Simulation summary

| formula | space group | system | theory | remark | result | observed |
|---|---|---|---|---|---|---|
| ordered SrZr₀.₅Ti₀.₅O₃ | P4mm | - | GGA-PBEsol | - | atomic volume 13.1 Å³ per atom | - |
| Ga5AlAs6 | C222 | - | r²SCAN | - | density 5.014 g/cm3; average nearest-neighbor distance 2.453 Å; a-axis length 5.670 Å; lattice constant b 17.01 Å; c-axis length 5.667 Å; average distance between As and its 4 nearest neighbours 2.455 Å | - |
| Pt₂SnS₃Se₃ | - | freestanding sheet | r²SCAN | doubtful | EA 4.56 eV | - |
| Ga2Al3Sb4As | Cm | neutral Sb vacancy (site 2 of 4), 30-atom cell, from the pure elements | GGA-PBE | - | formation enthalpy 3.26 eV | - |
| ordered Cd₀.₅Hg₀.₅S₀.₅Se₀.₅ | P3m1 | (11-20) facet, film thickness 4.2 Å | revPBE | doubtful: it includes the strain energy of another functional's geometry | surface energy γ 0.13 J/m^2 | - |
| tetragonal strontium titanium oxide | I4/mcm | (1 0 0) facet, film thickness 11.0 Å | GGA-PBE | - | calculated minimum direct band gap 2.578 eV | bulk SrTiO3 (perovskite, I4/mcm): band gap = 3.26 eV (single crystal, 3 K, optical absorption) |
| indium(III) antimonide-I | - | (1 1 0) facet, film thickness 11.5 Å | HSE | - | ionization potential (IP) 4.90 eV | ionisation energy = 4.77 eV (single crystal, (110) face, 300 K, p-type, 5e14 cm-3, photoelectric emission) |
| Bi3SbS3Te3 | Cm | - | r²SCAN+D3(BJ) | doubtful: it includes the strain energy of another functional's geometry | formation enthalpy -0.28 eV/atom | - |
| CdTeMoO₆ | P-42₁m | freestanding sheet, 2L | PBE+D3(BJ) | - | EA 4.89 eV | - |
| ordered W₀.₂₅Mo₀.₇₅Te₂ | Pmm2 | neutral antisite Mo on the Te sublattice (Mo_Te) (site 3 of 4), 24 atoms per supercell | GGA-PBE | - | total spin moment m_s of the cell 0.060 μ_B; maximum local spin moment 0.036 μ_B | - |
| Cd₃SeTe₂ | I-4m2 | (1 0 0) facet, film thickness 4.5 Å | SevenNet-0 (machine-learned potential) | - | surface energy γ 0.14 J/m^2 | - |
| Ga4TeSe2S | P3m1 | Si substituting for Ga (site 1 of 4), 1 in 16 | MACE-MPA-0 (machine-learned potential) | doubtful: it includes the strain energy of another functional's geometry | ΔE_sub 0.71 eV | - |
| ordered WS₀.₅Se₁.₅ | Pmn2₁ | - | PBE+D3(BJ) | - | atomic volume 19.3 Å³ per atom | - |
| SnNi₂Sc₂ | P4/mbm | neutral antisite Sn on the Ni sublattice (Sn_Ni), 30 atoms per supercell | GGA-PBEsol | - | average outward relaxation of the first-neighbor shell around the defect 0.161 Å; maximum host-atom displacement 0.203 Å | - |
| OsO₃ (osmium trioxide) | Pm-3m | N substituting for O (N_O), 1 of 24 replaced | GGA-PBEsol | doubtful: it includes the strain energy of another functional's geometry | ΔE_sub 2.50 eV | - |
| ReWMoTiS₈ | Pmm2 | - | r²SCAN+D3(BJ) | - | electronic density of states near the Fermi level (within about 0.4 eV) 0.360 states/eV per atom; enthalpy of mixing ΔH_mix from the Pmm2 end members TiMo₂ReS₈ and TiW₂ReS₈ 2.279 meV atom⁻¹ | - |
| ordered Ga₀.₆Al₀.₄Sb | Cm | Cd substituting for Ga (Cd_Ga) (site 2 of 3), 1 of 9 replaced | GGA-PBEsol | - | ΔE_sub 0.54 eV | - |
| ordered Mg₀.₅Hg₀.₅Te₀.₂₅Se₀.₇₅ | R3m | I substituting for Se (I_Se) (site 2 of 3), 1 of 12 replaced | GGA-PBEsol | - | ΔE_sub 0.16 eV | - |
| MoTaHfSi₆ | P2 | W substituting for Ta (W_Ta), 1 of 4 replaced | GGA-PBEsol | - | electronic density of states near the Fermi level (within about 0.4 eV) 0.285 states/eV per atom | - |
| TiPbCl₆ | R3 | - | PET-MAD-S 1.6+D3(BJ) (machine-learned potential) | - | bulk elastic modulus 14 GPa | - |
| Ga₂InAsSb₂ | I-4m2 | Cd substituting for In (Cd_In), 1 of 5 replaced | HSE | - | maximum local spin moment 0.051 μ_B | - |
| GeSi₆ | P1 | Sb substituting for Ge (Sb_Ge) (site 1 of 2), 1 of 4 replaced | GGA-PBE | doubtful: it includes the strain energy of another functional's geometry | ΔE_sub 0.98 eV | - |
| AlCuCoTi | P4mm | (1 1 0) facet, film thickness 4.0 Å | RPBE | - | surface energy γ 1.65 J/m^2 | - |
| CoNiB2 | Amm2 | (010) surface, 7.2 Å film | r²SCAN | - | calculated electronic band gap 0.00 eV | - |
| NiH (nickel hydride) | - | (001)-oriented slab, thickness of about 7 Å, with substitution of the outermost Ni by Co | GGA-PBE | - | net magnetic moment μ 0.39 Bohr magnetons per atom | - |
| chalcopyrite AGS | - | neutral Ag monovacancy (V_Ag), 32 atoms per supercell | GGA-PBE | - | average outward relaxation of the first-neighbor shell around the defect -0.124 Å; maximum host-atom displacement 0.136 Å | - |
| Sr₂CuO₃ (distrontium cuprate) | Immm | (0 0 1) facet, film thickness 6.4 Å | GGA-PBE | doubtful | electronic density of states near the Fermi level (within about 0.2 eV) 0.117 states/eV per atom | - |
| Sn₄Co₈V₃Ti | Pm-3m | - | WC | doubtful: it includes the strain energy of another functional's geometry | formation enthalpy -0.20 eV/atom | - |
| Mo (molybdenum) | Im-3m | (1 1 1) facet, film thickness 6.3 Å | GGA-PBEsol | - | work function Φ 4.01 eV | work function = 4.4 eV (single crystal, (111) face, thermionic emission) |
| ordered AlTe₀.₅Se₀.₅ | - | freestanding sheet | GGA-PBE | doubtful | ionization potential (IP) 5.51 eV | - |
| NiPt₂CoSi₄ | Pm | neutral Si monovacancy (V_Si) (site 2 of 4), 32 atoms per supercell | AM05 | - | electronic density of states near the Fermi level (within about 0.4 eV) 0.344 states/eV per atom | - |
| Zn₆K₂O₇ | P4₂/mnm | - | PBE0@PBE | - | calculated electronic band gap 3.33 eV | - |